rock-salt SrS (Fm-3m), +2.4% uniaxial strain along [111] by LDA -> hole eff. mass (directional harmonic avg.) 0.495 m₀, ΔE vs. the undeformed cell 3.302 meV/atom, uniaxial stress (+ tensile, − compressive) 1.748 GPa
AlBP2 (R3m, #160) by PBEsol -> volume per atom 15.8 Å³ per atom
PtTe (P-6m2, #187), in the ZrTe lattice by PBE+SOC -> density of states within about 0.2 eV of the Fermi energy 0.619 states/eV per atom, Fermi velocity averaged over the Fermi surface 4.838 10⁵ m/s
RbN3 (P4/mmm, #123), at 12 GPa by r2SCAN -> theoretical minimum direct energy gap 4.151 eV
Ga2AlP3 (P3m1, #156) by PET-MAD-S 1.6 (machine-learned potential) -> direction-averaged lattice contribution to the thermal conductivity at 300 K 49.78 W/m·K, lattice contribution to the thermal conductivity normal to the c axis at 300 K 54.57 W/m·K, lattice thermal conductivity in the c direction at 300 K 40.19 W/m·K, orientation-averaged phonon thermal conductivity at 300 K for isotopically pure material 51.25 W/m·K
InAg2Sb (P-6m2, #187) by PET-MAD-S 1.6 (machine-learned potential) (remark: without LO-TO splitting) -> highest-frequency Γ mode without LO–TO splitting 185 1/cm
ZB InP, +3% uniaxial deformation along [001] by PBE -> CBM effective mass 0.03 m₀ [measured: unstrained InP (zincblende, F-43m): electron mass 0.077 m_e (300 K)]
fluorite-type PtGa2, under biaxial strain of +2% in the (110) plane by r2SCAN -> electrical resistivity at 300 K 11.5 μΩ-cm [measured: unstrained PtGa2 (Fm-3m): resistivity 19.05 μΩ cm (single crystal, 293 K, four-probe)]